Simulation summary

Li<sub>2</sub>HgAl<sub>2</sub>S<sub>5</sub> (space group C222<sub>1</sub>) / DFT (r2SCAN) / calculated band gap 2.6 eV
HgCdGeS<sub>4</sub> (space group I-4) / HSE06+D3 / calculated band gap 2.5 eV
Lu5Co4Ge10 (space group P4/mbm) / DFT (r2SCAN) / calculated band gap 0.0 eV
P2Te3 (space group P21/c) / hybrid DFT (HSE06) / calculated band gap 1.5 eV
Bi<sub>2</sub>Hf<sub>31</sub>Ti<sub>11</sub>O<sub>88</sub> (space group P1) / hybrid DFT (HSE06) / calculated band gap 2.0 eV
Nb<sub>5</sub>VGe<sub>5</sub> (space group I222) / DFT (r2SCAN) / calculated band gap 0.0 eV
GdY2Sc2ZrO12 (space group Cm) / hybrid DFT (HSE06) / calculated band gap 5.1 eV
Pt<sub>3</sub>AgB (space group P-62m) / DFT (LDA) / calculated band gap 0.0 eV
Al<sub>2</sub>SeO<sub>6</sub> (space group P4<sub>2</sub>/mnm) / hybrid DFT (HSE06) / calculated band gap 3.5 eV
Mg<sub>4</sub>ThN<sub>4</sub> (space group I4/m) / DFT (r2SCAN) / calculated band gap 1.5 eV
Ca<sub>4</sub>La<sub>2</sub>Ga<sub>5</sub>Hf<sub>2</sub>Si<sub>4</sub>BO<sub>28</sub> (space group C2) / hybrid DFT (HSE06) / calculated band gap 5.9 eV
K<sub>2</sub>Zn<sub>2</sub>ZrS<sub>5</sub> (space group Cmc2<sub>1</sub>) / hybrid DFT (HSE06) / calculated band gap 2.5 eV
Au<sub>2</sub>Al<sub>3</sub>Sn (space group R-3m) / DFT (r2SCAN) / calculated band gap 0.0 eV
InGaO<sub>3</sub> (space group R3c) / hybrid DFT (HSE06) / calculated band gap 3.4 eV [experimental value: InGaO3 (β-Ga2O3 type, C2/m): band gap 3.3 eV (approximate)]
CaNb3O6 (space group Immm) / hybrid DFT (HSE06) / calculated band gap 0.5 eV
monoclinic germanium arsenide / QSGW / calculated band gap 1.4 eV [experimental value: band gap 0.8 eV (monoclinic layered, single crystal, 77 K, scanning tunnelling spectroscopy)]
NaW<sub>3</sub>Se<sub>3</sub> (space group P6<sub>3</sub>/m) / hybrid DFT (HSE06) / calculated band gap 0.0 eV
OsSbS (space group Fdd2) / an optimally tuned hybrid with spin-orbit coupling / calculated band gap 1.1 eV [experimental value: OsSbS (P21/c): band gap 1.2 eV (powder, 300 K, handbook value)]
TlCu<sub>18</sub>In<sub>8</sub>Ga<sub>9</sub>O<sub>36</sub> (space group P-3m1) / r2SCANh / calculated band gap 1.5 eV
LaAcN2 (space group Pmm2) / hybrid DFT (HSE06) / calculated band gap 1.2 eV
Mg<sub>3</sub>WN<sub>4</sub> (space group Pnma) / hybrid DFT (HSE06) / calculated band gap 4.4 eV
CsRb(SH)(SeH) (space group P2/c) / hybrid DFT (HSE06) / calculated band gap 4.2 eV
Cd<sub>7</sub>Zn<sub>24</sub>AlPTe<sub>31</sub> (space group R3m) / HSEsol / calculated band gap 2.0 eV
lanthanum diselenide (LaSe<sub>2</sub>) (space group P2<sub>1</sub>/c) / hybrid DFT (HSE06) / calculated band gap 0.7 eV [experimental value: LaSe2 (P21/c): band gap 1.06 eV (film, optical transmission)]